As measured, HfSi (Pnma) has a volume of 16.97 Å³/atom (diffraction).
Q: What does r2SCAN meta-GGA give for HfSi (space group P63/mmc, hexagonal)?
A: The cell volume per atom is 23.8 A^3/atom.